Calculated properties

GGA-PBEsol run on tantalum titanium vanadium carbide (Ta2TiVC4) (Pmm2) (remark: without LO-TO splitting) finished: top zone-centre optical mode = 703 cm^-1
HSE run on Sc-Hf-Ni compound ScHfNi2 (Cmmm) finished: mean atomic volume = 16 A^3/atom
GW (G₀W₀@HSE06) run on magnesium scandium hafnium oxide (MgSc2HfO6) (R3) finished: calculated E_g = 7.5 eV
HSE run on Y-Ru-In compound Y3Ru2In (P4/mmm), +2% equibiaxial strain in (110) finished: lowest zone-centre optic mode frequency (negative when imaginary) = 62.54 cm^-1
HLE17 run on Al1 Ga3 N3 Sb1 (R3m) finished: calculated E_g = 0.0 eV
GGA-PBEsol run on VMoF6 (R-3), +0.75% uniaxial strain along [11-20] finished: net magnetic moment μ = 0.6 μB per atom
HISS run on Al2 La2 S1 Se3 (Pm) finished: CBM effective mass = 0.50 m_0
r²SCAN run on TiCoAl (I4mm), -1.5% uniaxial strain along [001], other dimensions held finished: electron-phonon resistivity at 300 K = 49 μΩ·cm
GGA-PBEsol run on CuAl (P6/mmm) finished: E_form = -0.2 eV per atom [observed: CuAl (C2/m): formation enthalpy -9.8 kcal/mol (298 K)]
MN12-SX run on Cd2HgS2Se (Imm2) finished: calculated direct band gap = 1.081 eV
PET-MAD-S 1.6 (machine-learned potential) run on yttrium scandium gold silicide (Y3Sc3AuSi2) (P-62m) finished: mean atomic volume = 23 A^3/atom
LDA run on indium aluminum gallium selenide (In2AlGaSe4) (I-42m) finished: lowest zone-centre optic mode frequency (negative when imaginary) = -43.75 cm^-1
SCAN run on MgPbZnSe3 (P3m1) finished: E_form = -0.8 eV per atom
rigid-ion Morse (force field) run on strontium zincate (SrZnO2) (R-3m), -1.2% equibiaxial strain in (0001) (remark: doubtful: it relaxed to a cell whose proportions differ from the given one's by over 8%) finished: elastic strain energy = 1.182 meV per atom, half-trace of the in-plane stress tensor (compression negative) = -0.816 GPa
HSE run on titanium zinc antimonide (Ti6ZnSb2) (P-62m) finished: mean atomic volume = 18 A^3/atom
HSE03 run on Mo-Cu-Al compound Mo2CuAl (P4/mmm), in the unit cell of Ti2CuAl finished: calculated E_g = 0.0 eV
HSE run on Ag1 Cu3 Se6 Si2 (P1) finished: crystallographic density D_x = 5.209 g/cm3, ⟨d_NN⟩ = 2.333 Å, lattice parameter along the a axis = 6.481 Å, b = 6.834 Å, cell parameter along the c axis = 6.848 Å, average distance from Cu to its 4 nearest neighbors = 2.450 Å
PBEsol+U run on Cr1 Ga1 Nb1 O8 V1 (Cm) (remark: doubtful) finished: hole effective mass (harmonic mean over directions) = 3.479 m_0
GGA-PBEsol run on Cr-Ru compound Cr4Ru (I4/m), -2% equibiaxial strain in (001) (remark: without LO-TO splitting) finished: top zone-centre optical mode = 331 cm^-1
GGA-PBEsol run on β-trisilicon tetranitride (P63/m), uniaxial strain ∥ [11-20]: -0.75% (remark: without LO-TO splitting) finished: top zone-centre optical mode = 1044 cm^-1 [observed: unstrained Si3N4 (beta, P63/m): highest zone-centre phonon 1045 cm⁻¹ (ceramic, 300 K, micro-Raman)]
r²SCAN run on LiInSSe (I212121), +3% uniaxial strain along [100], other dimensions held (remark: without LO-TO splitting) finished: top zone-centre optical mode = 331 cm^-1
r2SCAN+D3(BJ) run on hafnium zirconium titanium sulfide (HfZrTiS6) (R3) finished: hole effective mass (harmonic mean over directions) = 0.695 m_0
CAM-B3LYP run on zinc tin trioxide (ZnSnO3) (Amm2) finished: calculated direct band gap = 5.225 eV [observed: ZnSnO3 (R-3): band gap 3.7 eV (powder, optical absorption)]
r²SCAN run on potassium barium tin iodide (K2BaSnI6) (R3), uniaxial strain ∥ [11-20]: +1.6% finished: elastic strain energy = 0.381 meV per atom, uniaxial stress σ (positive in tension) = 0.160 GPa